At the hybrid DFT (HSE06) level, AlVO4 (Cmcm) (remark: with a line 82% as strong at 688 cm⁻¹) shows a ν (strongest IR line, HSE06) of 430 cm⁻¹. At the Boltzmann equation in r2SCAN+rVV10 level, chalcopyrite ZnSnP2 (I-42d) shows a r2SCAN BTE coherent share of κ_lat at 300 K of 0.00 %, an anisotropy factor κ_lat(max)/κ_lat(min) at T = 300 K from the BTE with the r2SCAN meta-GGA of 1.03, a lowest directional κ_L at 300 K (r2SCAN, phonon BTE) of 39.99 W/m·K, a mean relative phonon linewidth at 300 K (BTE, r2SCAN) of 0.30 % and an average lattice thermal conductivity at 300 K (r2SCAN+rVV10) of 40.4 W/m·K. Experimentally, ZnSnP2 (I-42d) has a thermal conductivity of 4.2 W/(m K) (polycrystal, 300 K, flash thermal diffusivity). According to DFT (r2SCAN), Sr3ZnNb2O9 (P-3m1) has a formation enthalpy of -3.01 eV/atom. At the hybrid DFT (HSE06) level, Zn2CoTa2O8 (C2/c) shows a computed minimum direct energy gap of 4.30 eV and a computed energy gap including spin-orbit interaction of 4.14 eV.